First-principles data

Mg3Rh4As [I4/mmm] by DFT-r2SCAN => real part of the relative permittivity at 633 nm 0.32, imaginary permittivity ε″ at 633 nm 24
Ca(OH)2 [P21/c] by DFT-r2SCAN => atomic volume 9.5 Å3/atom [lab value: Ca(OH)2 (P-3m1): volume 10.96 Å³/atom (diffraction)]
PdAuZn2 [Fm-3m] by DFT-r2SCAN => elastic constant C11 153 GPa, elastic constant C12 147 GPa, elastic constant C44 69.3 GPa
SnAc2O2 [I4/mmm] by r²SCAN+rVV10 => formation energy from the elements -2.72 eV per atom
SnIn2PtBa [I4mm] by DFT-r2SCAN => spectral width of the hyperbolic regime 0.00 eV, average interband contribution to Im(ε) in the 800–2500 nm range 23
Sn4IrNiCa2 [Amm2] by DFT-r2SCAN => perceptual lightness L* 74, a* 1, CIE b* -1, C*ab 1
Au4LaBa [I-4m2] by DFT-r2SCAN => spectral reflectance R(λ) at 450 nm 47 %, spectral reflectance R(λ) at 550 nm 50 %, spectral reflectance R(λ) at 633 nm 52 %, spectral reflectance R(λ) at 650 nm 51 %
KCN [R3m] by DFT-r2SCAN => main component Vzz of the EFG tensor at K -1.62 ×10²¹ V/m², electric field gradient asymmetry η at the potassium nucleus 0.00, unsigned quadrupole coupling constant (QCC) of K 2.36 MHz, max. NQR freq. (K) 1.18 MHz, main component Vzz of the EFG tensor at C -7.93 ×10²¹ V/m², electric field gradient asymmetry η at the carbon nucleus 0.00
C12H8B2Br2O2 [P21/c] by r²SCAN+rVV10 => mean Bader atomic volume of carbon 11.3 Å3, mean Bader atomic volume of hydrogen 5.2 Å3, mean Bader atomic volume of boron 2.5 Å3, mean Bader atomic volume of oxygen 18.2 Å3, mean Bader atomic volume of bromine 33.3 Å3
AgSbS2 [P21/m] by r²SCAN+rVV10 => CBM effective mass 0.34 m₀
La3ScSn2 [Immm] by DFT-r2SCAN => relative change in magnetic moment per unit volumetric strain, (dM/M)/(dV/V) 0.30, K 50.4 GPa
RhMgLa2Sr [P4/mmm] by DFT-r2SCAN (remark: metallic, and in good metals electrons carry most of the heat) => bulk/shear modulus ratio 2.03, longitudinal speed of sound 3.72 km/s, transverse wave speed cT 2.03 km/s, average acoustic velocity 2.26 km/s, Debye temperature (ΘD) 208 K, lower limit of lattice thermal conductivity 0.41 W/m-K
Sn2LiKCl6 [P1] by r²SCAN+rVV10 => mean Bader atomic volume of potassium 21.4 Å3, mean Bader atomic volume of lithium 3.8 Å3, mean Bader atomic volume of tin 27.7 Å3, mean Bader atomic volume of chlorine 33.6 Å3
Hf15SiO32 [P1] by DFT-r2SCAN => mean Bader atomic volume of hafnium 9.9 Å3, mean Bader atomic volume of silicon 3.0 Å3, mean Bader atomic volume of oxygen 12.4 Å3
CrAlFeO4 [C2/c] by r²SCAN+U => net spin moment 0.14 μ_B/atom
SrSb5 [C2/m] by r²SCAN+rVV10 => spectral reflectance R(λ) at 450 nm 72 %, spectral reflectance R(λ) at 550 nm 70 %, spectral reflectance R(λ) at 633 nm 68 %, spectral reflectance R(λ) at 650 nm 68 %
Pt8Si2B [C2/m] by DFT-r2SCAN => G 49.7 GPa, Young's modulus of elasticity 139 GPa, lateral contraction ratio ν 0.40, mass per unit volume 16.2 g/cm^3, K 227 GPa, elastic anisotropy index Aᵁ 8.6
LiTlCa2Cl6 [R3] by DFT-HSE06 => calculated bandgap energy 5.19 eV
C10H18N2O8Zn [P21/c] by r²SCAN+rVV10 => electron mass parallel to the b-axis 15 m₀, conduction-band effective mass along c 31 m₀
Fr2SbCl5 [I4mm] by r²SCAN+rVV10 => formation energy from the elements -1.75 eV per atom
Au4Pd4Mn [I4/mmm] by DFT-r2SCAN => plasma energy ħω_p 6.34 eV, square root of the mean-square Fermi velocity 8.76 ×10⁵ m/s, resistivity–mean free path product (ρλ) 11.2 ×10⁻¹⁶ Ω m², min. plasma freq. 6.26 eV, largest intraband plasma frequency 6.38 eV, ρλ product along the best axis 10.7 ×10⁻¹⁶ Ω m²
Ir3Mo2V [Pmmm] by DFT-r2SCAN => V 3d partial density of states at the Fermi level per eV per V atom 1.16, Mo 4d partial density of states at the Fermi level per eV per Mo atom 0.65, Ir 5d partial density of states at the Fermi level per eV per Ir atom 0.43
SbP2O6F2 [P-3] by r²SCAN+rVV10 => main component Vzz of the EFG tensor at O 10.9 ×10²¹ V/m², electric field gradient asymmetry η at the oxygen nucleus 0.40, unsigned quadrupole coupling constant (QCC) of O 6.73 MHz, max. NQR freq. (O) 1.96 MHz, main component Vzz of the EFG tensor at F 17.1 ×10²¹ V/m², electric field gradient asymmetry η at the fluorine nucleus 0.00
CrNbI6 [Cm] by r²SCAN+U+rVV10 => calculated bandgap energy 0.24 eV